At the DFT (PBEsol) level, rock-salt niobium carbide (+2% biaxial strain in the (001) plane) shows a DOS near E$_{F}$ (about ±0.2 eV) of 0.375 states/eV per atom, an average Fermi velocity of 7.962 10⁵ m/s, a directionally averaged bare plasma frequency of 7.390 eV, a ħω_p,ab of 7.350 eV, an intraband plasma energy for polarisation parallel to the c axis of 7.469 eV and a ρ × λ (directional average) of 7.242 10⁻¹⁶ Ω m².
At the AM05 level, 2H-copper indium oxide shows a cell volume per atom of 13.9 Å^3/atom. Measurements on CuInO2 (R-3m) find a volume of 13.60 Å³/atom (diffraction).
At the r2SCAN+D3(BJ) level, Al3NSb2 in I-4m2 shows a computed energy gap of 0.00 eV.
According to PET-MAD-S 1.6 (machine-learned potential), AuAg$_{2}$Sb in P$\bar{3}$m1 (remark: without LO-TO splitting) has a highest optical phonon frequency at Γ of 148 cm^-1.
At the DFT (LDA) level, VRuSi in F$\bar{4}$3m shows a bulk modulus of 208 GPa.
According to DFT (r2SCAN), AlB2-type tantalum diboride has a C13 of 212.1 GPa, a C33 of 461.9 GPa, a C44 of 228.8 GPa, a directionally averaged bare plasma frequency of 9.348 eV, a ħω_p,ab of 9.204 eV and an intraband plasma energy for polarisation parallel to the c axis of 9.629 eV.
At the DFT (PBE) level, CsCl-type CsBr in Pm-3m (at 4 GPa) shows a cell volume per atom of 34.6 Å^3/atom.
According to SCAN, MgCd$_{2}$Te$_{3}$ in P3m1 has a formation enthalpy of -0.65 eV/atom.